{"compound": "β-GaSe", "space_group": "P63/mmc", "system": "-1% uniaxial strain along [11-20]", "method": "HSE06+D3", "theoretical smallest direct gap [eV]": 2.050, "energy relative to the unstrained cell [meV/atom]": 1.232, "uniaxial stress, positive in tension [GPa]": -0.929, "experiment": "unstrained GaSe (P63/mmc): smallest direct gap 1.97 eV (powder, diffuse reflectance)"}
{"compound": "C7H6BrN3O4S2", "space_group": "P1", "method": "DSH", "theoretical smallest direct gap [eV]": 6.149}
{"compound": "RaP2O6", "space_group": "P-31m", "method": "M05", "theoretical smallest direct gap [eV]": 7.238}
{"compound": "C10H18", "space_group": "P21/c", "system": "at 1.5 GPa", "method": "HSE06+D3", "theoretical smallest direct gap [eV]": 7.789}
{"compound": "CsCl-type CsBr", "space_group": "Pm-3m", "method": "DD-r2SCANH", "theoretical smallest direct gap [eV]": 7.129, "experiment": "band gap 7.3 eV"}
{"compound": "ZnS", "space_group": "P63mc", "system": "+2.4% uniaxial strain along [11-20]", "method": "GLLB-SC", "theoretical smallest direct gap [eV]": 3.528, "experiment": "unstrained ZnS (sphalerite, F-43m): band gap 3.6 eV"}
{"compound": "InSc₃N₄", "space_group": "Imm2", "method": "HSE12s", "theoretical smallest direct gap [eV]": 2.822}
{"compound": "RbIBr2", "space_group": "R-3m", "method": "MS1", "theoretical smallest direct gap [eV]": 2.660}
{"compound": "CuBSeS", "space_group": "P4̄", "method": "hybrid DFT (HSE06)", "theoretical smallest direct gap [eV]": 2.608}
{"compound": "TiSSe", "space_group": "I2₁2₁2₁", "method": "GFN1-xTB (tight binding)", "remark": "doubtful: it relaxed to a cell whose proportions differ from the given one's by over 8%", "theoretical smallest direct gap [eV]": 1.001}
{"compound": "Mg₂RuH₆", "space_group": "Fm3̄m", "system": "at 3 GPa", "method": "hybrid DFT (HSE06)", "theoretical smallest direct gap [eV]": 4.603}
{"compound": "AgVO3", "space_group": "R-3", "method": "hybrid DFT (HSE06)", "theoretical smallest direct gap [eV]": 2.902, "median energy of the optical transitions [eV]": 6.470}
{"compound": "PbCd₃S₃Se", "space_group": "R3m", "system": "at 6 GPa", "method": "hybrid DFT (HSE06)", "theoretical smallest direct gap [eV]": 2.039}
{"compound": "TiPtO₄", "space_group": "P2/m", "method": "hybrid DFT (HSE06)", "remark": "doubtful", "theoretical smallest direct gap [eV]": 1.347}
{"compound": "BaScAgSe₃", "space_group": "P2₁/m", "system": "biaxial ε_∥ = +1.6%, (001) plane", "method": "hybrid DFT (HSE06)", "theoretical smallest direct gap [eV]": 1.681}
{"compound": "C₂N₄O₄S₃", "space_group": "C2/c", "system": "at 3 GPa", "method": "HSE06+D3(BJ)", "theoretical smallest direct gap [eV]": 2.521, "hole mass (harmonic mean over directions) [m_e]": 1.911}
{"compound": "PbHfO₃", "space_group": "Ima2", "system": "sheared by +3% between the [001] and [010] axes", "method": "PBE0", "theoretical smallest direct gap [eV]": 4.062, "experiment": "unstrained PbHfO3 (perovskite, Pbam): band gap 3.4 eV (optical measurement)"}
{"compound": "KGaBr6", "space_group": "P1", "system": "on the lattice of RbGaBr6", "method": "HSE06@PBE", "theoretical smallest direct gap [eV]": 3.439}
{"compound": "Ba₂CPNIBr", "space_group": "Pm", "method": "DD-r2SCANH", "theoretical smallest direct gap [eV]": 4.639}
{"compound": "MgCdBe₂Se₄", "space_group": "P3m1", "method": "hybrid DFT (HSE06)", "theoretical smallest direct gap [eV]": 2.574, "shear modulus (Hill average) [GPa]": 22.85, "Young's modulus (Hill average) [GPa]": 60.88, "elastic constant C11 [GPa]": 88.91, "elastic constant C12 [GPa]": 40.01, "elastic constant C13 [GPa]": 38.37}
{"compound": "PbHfS₃", "space_group": "R3c", "system": "-2.4% biaxial (0001) strain at constant perpendicular cell length", "method": "GLLB-SC", "theoretical smallest direct gap [eV]": 2.188}
{"compound": "Ba₂SnGeO₆", "space_group": "P4/mmm", "method": "r2SCAN+rVV10", "theoretical smallest direct gap [eV]": 1.258}
{"compound": "beta-Li3TaO4", "space_group": "C2/c", "method": "HSE12", "theoretical smallest direct gap [eV]": 6.796, "experiment": "smallest direct gap 4.85 eV (diffuse reflectance)"}
{"compound": "Na₃Cl₂Br", "space_group": "P3̄m1", "method": "GW (G0W0 from PBE)", "theoretical smallest direct gap [eV]": 7.053}